Simulation summary

r²SCAN run on LuCoSi (space group P-62m, No. 189) finished: bulk modulus = 112 GPa
r2SCAN+U run on RbCuFeF7 (space group P21/c, No. 14) finished: volume = 13.8 Å³/atom
r²SCAN run on ScFeB4 (space group Pbam, No. 55) finished: net magnetic moment = 0.00 μB/atom
PBE+U run on RbVCl3 (space group P63/mmc, No. 194) finished: volume = 27.8 Å³/atom; vs experimental value: volume 25.77 Å³/atom (diffraction)